1. In2GaAlO6 (P-6m2), +3% biaxial strain in the (11-20) plane, other dimensions held: GGA-PBE CBM effective mass 0.19 m₀
2. SnGe (I4̄m2, No. 119), uniaxial strain ε = +2.4% along [110]: GGA-PBE (remark: doubtful) strain-induced change in total energy 4.139 meV atom⁻¹
3. WHfC₂ (R3̄m, No. 166): PBE+SOC mean density of states in a window of roughly ±0.2 eV centred on EF 0.289 states/eV per atom, mean Fermi velocity ⟨vF⟩ 5.898 10⁵ m/s
4. demicheleite-(Br) (BiSBr): r²SCAN+D3(BJ) hole effective mass mh* harmonically averaged over directions 0.815 m₀
5. WTaN₂ (P3m1, No. 156), uniaxial strain ε = +1% along [0001]: LDA mean density of states in a window of roughly ±0.2 eV centred on EF 0.755 states/eV per atom, mean Fermi velocity ⟨vF⟩ 2.753 10⁵ m/s, strain-induced change in total energy 1.334 meV atom⁻¹, longitudinal stress in uniaxial tension (+) or compression (−) 3.157 GPa
6. tetragonal WMgSr₂O₆: r²SCAN computed lowest direct band-gap energy E_dir 3.462 eV; vs experiment: optical gap 3.6 eV (at room temperature, from the onset of optical absorption)
7. MoNbSe₃Te (P3m1, No. 156): rVV10 mean atomic volume 23.5 Å3/atom
8. cubic perovskite TiSrO₃, biaxial ε∥ = +2%, (001) plane: GW (G₀W₀@PBE) computed energy band gap 3.05 eV; vs experiment: unstrained TiSrO3 (Pm-3m): band gap 3.2 eV (298 K)
9. NbO (Pm3̄m, No. 221), biaxial ε∥ = -1%, (001) plane: GGA-PBEsol lowest ω_opt(Γ) (< 0 if imaginary) 156.1 cm⁻¹
10. IrSi (Pm-3m), on the lattice of CoSi: GGA-PBE (remark: without LO-TO splitting) highest optical phonon frequency at Γ 365 cm⁻¹
11. InLiS₂ (Pmmm, No. 47): HSE06@PBE (remark: doubtful: the step to a band edge, which was taken from another method's bands, may not hold here) computed energy band gap 0.96 eV; vs experiment: InLiS2 (Pna21): band gap 3.56 eV (295 K, optical transmittance)
12. Zn₄Mn₃Fe (P4/mmm, No. 123), biaxial ε∥ = +1%, (001) plane: GGA-PBE magnetic moment 1.33 μB/atom